First-principles data

Sc2In2GaN5 (space group Cm), +1.5% shear strain between [100] and [010] by GGA-PBEsol => harmonic mean of the directional hole effective masses 0.475 m_e, energy difference ΔE with respect to the unstrained lattice 0.550 meV/atom, τ 1.029 GPa
trigonal BaCd2P2 (barium cadmium phosphide) (space group P-3m1, no. 164), under biaxial strain of +1.6% in the (0001) plane, other dimensions fixed by GLLB-SC => harmonic mean of the directional hole effective masses 0.208 m_e
trigonal MgZnPI (space group P3m1, no. 156), under 4 GPa by r²SCAN => harmonic mean of the directional hole effective masses 0.614 m_e
trigonal AlB3N3P (space group P3m1, no. 156) by r²SCAN+rVV10 => harmonic mean of the directional hole effective masses 0.251 m_e
Sc2BiSbSe4Te2, isolated sheet, biaxial in-plane strain ε = -1% by GGA-PBEsol => harmonic mean of the directional hole effective masses 0.395 m_e, energy difference ΔE with respect to the unstrained lattice 1.729 meV/atom, average in-plane stress σ2D (+ tensile, − compressive) -0.941 N/m
CuAu-ordered AlInAs2 by rSCAN => harmonic mean of the directional hole effective masses 0.166 m_e
trigonal Al3AsSb2 (space group P3m1, no. 156), under biaxial strain of -1% in the (10-10) plane by GGA-PBEsol => harmonic mean of the directional hole effective masses 0.183 m_e, energy difference ΔE with respect to the unstrained lattice 2.019 meV/atom, average in-plane stress (σxx + σyy)/2 (tensile > 0) -1.171 GPa
hexagonal WS2 (tungsten sulfide) (space group P6_3/mmc, no. 194), -1.5% uniaxial deformation along [1-100] by LDA => harmonic mean of the directional hole effective masses 0.651 m_e; vs experiment: WS2 (single layer, P63/mmc): hole mass 0.4 m_e (monolayer, film, 110 K, ARPES)
monoclinic MgGeO3 (space group Cm, no. 8), +1% uniaxial deformation along [100] by r²SCAN (remark: doubtful) => harmonic mean of the directional hole effective masses 3.986 m_e
tetragonal B2TaNbO8 (space group I-4m2, no. 119) by LDA => harmonic mean of the directional hole effective masses 1.838 m_e
monoclinic Zn3WN4 (zinc tungsten nitride) (space group P2_1, no. 4) by GGA-PBE => harmonic mean of the directional hole effective masses 0.953 m_e
tetragonal Ba2PbTiO6 (barium lead titanium oxide) (space group P4/mmm, no. 123), under 8 GPa by r²SCAN => harmonic mean of the directional hole effective masses 1.221 m_e
rhombohedral GaBP2 (space group R3m, no. 160) by PBE+D3(BJ) => harmonic mean of the directional hole effective masses 0.263 m_e
W2SSeTe2 (space group P3m1) by rev-vdW-DF2 => harmonic mean of the directional hole effective masses 0.868 m_e
anti-Ruddlesden-Popper Sr4P2O (space group I4/mmm, no. 139) by LDA => harmonic mean of the directional hole effective masses 0.560 m_e
monoclinic NaGeI3 (space group P2_1/m, no. 11) by GGA-PBEsol (remark: doubtful: it relaxed to a cell whose proportions differ from the given one's by over 8%) => harmonic mean of the directional hole effective masses 0.613 m_e